Simulation summary

Compound, Space group, System, Method, Remark, Result, experimental value
Pt3NiGe2Si2, Pm, +1.5% shear strain between [010] and [100], DFT (PBE), -, density of states within about 0.2 eV of the Fermi level 0.301 states/eV per atom; energy relative to the unstrained cell 0.767 meV/atom; shear stress 1.057 GPa, -
cubic ordered Si0.625Ge0.375, P-43m, +1.2% biaxial strain in the (111) plane, revPBE, -, hole mass (harmonic mean over directions) 0.162 m_e, -
cubic GaTlK2Br6, Fm-3m, -, PET-OMat-S (machine-learned potential), -, volume 36.9 Å³/atom, -
GeSSe, -, "sheet, on the lattice of SnSSe", DFT (PBEsol), doubtful, electron affinity 6.22 eV, -
trigonal TiSi2TaC4, P3m1, -1.6% biaxial strain in the (11-20) plane, DFT (PBE), -, lattice constant a 3.180 Å; lattice constant c 10.74 Å; density 5.801 g/cm³; mean distance to the nearest neighbour 1.932 Å; shortest distance from Ti to its first shell of neighbours 1.981 Å; longest distance from Ti to its first shell of neighbours 2.089 Å, -
Li8PbGeO8, Amm2, -, SevenNet-0 (machine-learned potential), without LO-TO splitting, top optical phonon 660 cm-1, -
cubic BaZrO3, Pm-3m, started as R3m, DFT (PBE), -, lowest optical phonon at the zone centre (negative if imaginary) 97.65 cm⁻¹; mean electronic relative permittivity 4.877; long-wavelength refractive index (mean over directions) 2.208; birefringence (extraordinary less ordinary index) 0.000, electronic permittivity = 4
triclinic BiLi2SbF12, P-1, -, HSE06@PBE, -, calculated smallest direct gap 5.028 eV, -
rhombohedral bismuth ferrite, R3c, -, revPBE, not the ground state; doubtful: it includes the strain energy of another functional's geometry, energy relative to the C2/m structure -5.51 meV/atom, -
rhombohedral manganese orthotellurate, R-3, -0.75% biaxial strain in the (11-20) plane, DFT (r2SCAN), not the ground state, lattice constant c 10.59 Å; density 5.374 g/cm³; mean distance to the nearest neighbour 1.978 Å; shortest distance from Mn to its first shell of neighbours 2.085 Å; longest distance from Mn to its first shell of neighbours 2.377 Å; strain normal to the (11-20) plane 0.707 %, "unstrained Mn3TeO6 (Mg3TeO6 type, R-3): density = 5.31 g/cm³ (X-ray density); unstrained Mn3TeO6 (R-3): a = 8.867, c = 10.673 Å (293 K, diffraction)"
monoclinic GaCuZn4O6, P2/m, -, DFT (PBEsol), -, mean distance from the Zn site to its 6 nearest neighbours 2.154 Å, -
orthorhombic SnZnMgO4, Imma, -, SevenNet-l3i5 (machine-learned potential), -, shear modulus (Hill average) 51.74 GPa; Young's modulus (Hill average) 138.1 GPa, -
orthorhombic Mn4NaKO8, Pmmn, -, PBE+U, -, lattice constant a 5.799 Å; lattice constant b 12.21 Å; lattice constant c 5.324 Å, -
PbSi2Ge3, C2221, -, MACE-MPA-0 (machine-learned potential), -, volume 24.6 Å³/atom, -
RhGe, Pnma, "+2.4% uniaxial strain along [100], other dimensions held", PET-OMAD-S (machine-learned potential), -, "energy relative to the unstrained cell 7.802 meV/atom; uniaxial stress, positive in tension 6.816 GPa", -
cubic In2Ag, Fm-3m, -, PET-OMat-S (machine-learned potential), -, volume 25.3 Å³/atom, In2Ag (I4/mcm): volume = 22.17 Å³/atom (diffraction)
tetragonal perovskite TiSnO3, -, -, hybrid DFT (HSE06), -, calculated band gap 1.99 eV, "TiSnO3 (R-3): band gap = 1.82 eV (powder, diffuse reflectance)"
tetragonal AlInScN3, P4mm, -, PBE0, "doubtful: the step to a band edge, which was taken from another method's bands, may not hold here", calculated band gap 1.46 eV, -
cubic TaScSn2O6, Fm-3m, at 20 GPa, LAK, -, mean electron mass 0.27 m_e, -
hexagonal nickel selenide, -, -, DFT (PBEsol), -, density of states within about 0.2 eV of the Fermi level 0.632 states/eV per atom; mean Fermi velocity 4.227 10⁵ m/s, -
In2GaP3, Imm2, +1.6% uniaxial strain along [010], DFT (PBEsol), -, lattice constant a 4.042 Å; lattice constant b 12.34 Å; lattice constant c 5.696 Å; density 4.585 g/cm³; mean distance to the nearest neighbour 2.426 Å; shortest distance from In to its first shell of neighbours 2.530 Å, -
orthorhombic Ni3Ir2RuSi3, Amm2, -, SevenNet-l3i5 (machine-learned potential), -, volume 12.4 Å³/atom, -
TaVS5, I4mm, at 4 GPa, DFT (r2SCAN), -, density of states within about 0.2 eV of the Fermi level 0.493 states/eV per atom, -
cubic thallium bromide, Pm-3m, -, DFT (r2SCAN), without LO-TO splitting, top optical phonon 33 cm-1, zone-centre TO phonon = 43 cm⁻¹ (infrared reflectivity oscillator fit)
hexagonal niobium diboride, -, -, DFT (PBEsol), -, density of states within about 0.2 eV of the Fermi level 0.343 states/eV per atom; mean Fermi velocity 8.143 10⁵ m/s, -
Zr4C3N, R-3m, -2.25% biaxial strain in the (0001) plane, PET-OMAD-S (machine-learned potential), -, "energy relative to the unstrained cell 17.91 meV/atom; mean in-plane stress, positive in tension -10.60 GPa", -
orthorhombic gallium vanadate, Cmmm, -, DFT (PBEsol), -, bulk modulus 201 GPa, -
orthorhombic Sn3TiO8, C222, -, DFT (r2SCAN), -, calculated smallest direct gap 2.927 eV, -
LaHf2Zr, Pmm2, -, PET-OMat-S (machine-learned potential), -, shear modulus (Hill average) 32.91 GPa; Young's modulus (Hill average) 84.35 GPa; Poisson's ratio (Hill average) 0.281; longitudinal speed of sound in a polycrystal 3.358 km/s; transverse speed of sound in a polycrystal 1.852 km/s; elastic Debye temperature 209.0 K, -
CrCoS2Br2, -, two-dimensional crystal, DFT (PBE), -, net moment 0.50 μB/atom, -
rhombohedral AlBN2, R3m, -2% biaxial strain in the (0001) plane, DFT (r2SCAN), -, strain normal to the (0001) plane 0.572 %, -
hexagonal ordered AlSe0.5S0.5, P-6m2, -, PBE+D3(BJ), -, volume 22.9 Å³/atom, -